{"formula": "Ca3SbN", "sg": "P63/mmc", "case": "no spin", "experiment": "Ca3SbN (Pm-3m): volume 22.87 Å³/atom (diffraction)", "xc": "r²SCAN", "volume [Å³/atom]": 23.4}
{"formula": "ScGaAl₂O₆", "sg": "No. 11", "xc": "HSE06", "calculated least direct gap [eV]": 5.93}